Computed values

rigid-ion Morse (force field) predicts that GeMg$_2$O$_6$Si in Cc (ε$_{biax}$ = +2.4% in the (010) plane, all other strains zero) has an average in-plane stress (tensile positive) of 4.937 GPa. DFT-r2SCAN gives Pb$_3$Se$_6$Sn$_2$Zn in P4mm a V/N of 27.5 Å^3/atom. DFT-PBEsol predicts that SiSn$_3$ in P$\bar{4}$m2 (+1.6% uniaxial deformation along [110], cell otherwise fixed) has an energy relative to the unstrained structure of 1.788 meV/atom and an axial stress under uniaxial loading (tensile positive) of 1.190 GPa. In experiments on ScCoSi (Pnma), a = 6.401 Å (powder, Guinier X-ray diffraction, on the paper's own axes). DFT-PBE predicts that ScCoSi in Pnma has a length of lattice vector a of 6.443 Å, a b-axis lattice constant of 3.991 Å and a lattice parameter c of 6.834 Å. DFT-r2SCAN gives nickel tungstate in P2/c ([100] axis strained uniaxially by +1%) (remark: not the ground state) a lowest Γ-point phonon frequency excluding acoustic modes (imaginary reported as negative) of 95.72 cm-1. MACE-MPA-0 (machine-learned potential) predicts that AlC$_2$CdZr$_4$ in P$\bar{6}$m2 (remark: without LO-TO splitting) has a maximum zone-center phonon frequency (no LO-TO splitting) of 467 cm-1. PBE+U predicts that F$_2$Mn$_2$O$_4$S in C2/c has a total magnetic moment per atom of 0.00 μ_B/atom. RPBE predicts that cubic aluminum phosphide (ε$_{biax}$ = +2.25% in the (001) plane) has an energy relative to the unstrained structure of 8.019 meV/atom and an average in-plane stress (tensile positive) of 2.659 GPa. DFT-PBE predicts that N$_4$Nb$_3$Ta in P$\bar{6}$m2 (ε$_{biax}$ = +0.75% in the (0001) plane) has a V/N of 11.1 Å^3/atom. PET-MAD-S 1.6+D3(BJ) (machine-learned potential) gives GaO$_3$Sc in R3c (ε$_{biax}$ = +1% in the (0001) plane) a V/N of 10.7 Å^3/atom. DFT (LDA) gives titanium nitride a DOS near E$_F$ (about ±0.4 eV) of 0.402 states/eV per atom. DFT-PBEsol predicts that NaCl-type tin antimonide has an E$_f$ of -0.03 eV per atom. DFT-PBEsol predicts that CdHgS2 in P3m1 has a V/N of 25.2 Å^3/atom. TPSS predicts that In5GaAs6 in Cm has a calculated bandgap of 0.00 eV. DFT-r2SCAN predicts that Au$_3$In$_3$N$_2$Sb$_2$ in P4mm (cell parameters taken from Au$_3$In$_3$N$_2$Bi$_2$) has a DOS near E$_F$ (about ±0.2 eV) of 0.396 states/eV per atom. PET-OMat-S (machine-learned potential) gives CoNiRuSi$_6$ in I4mm a C$_{44}$ of 65.97 GPa. DFT-r2SCAN predicts that Al$_2$C$_4$Nb$_3$Ti$_3$ in P$\bar{3}$m1 (ε$_{biax}$ = -1% in the (0001) plane) has an ε$_⊥$ (normal to the (0001) plane) of 0.599 %. PBEsol+D3 predicts that Cd2SeTe in P-4m2 has a calculated bandgap of 0.34 eV. DFT-PBEsol predicts that NbW3 in R-3m has a DOS near E$_F$ (about ±0.4 eV) of 1.064 states/eV per atom. PBE+D3 gives FIn$_2$Sb in P4/nmm (remark: doubtful: it includes the strain energy of another functional's geometry) an E$_f$ of -0.80 eV per atom. DFT-r2SCAN predicts that BiNSr$_3$ in Pm$\bar{3}$m has a V/N of 28.6 Å^3/atom. DFT (LDA) predicts that As$_3$Ga$_2$In in I$\bar{4}$m2 has an E$_f$ of -0.27 eV per atom. MACE-MPA-0 (machine-learned potential) gives Ba$_2$NbO$_6$Ti in P4/mmm a K$_0$ of 158 GPa. DFT-r2SCAN gives Cd4SSe2Te in P3m1 a lowest Γ-point phonon frequency excluding acoustic modes (imaginary reported as negative) of 24.34 cm-1.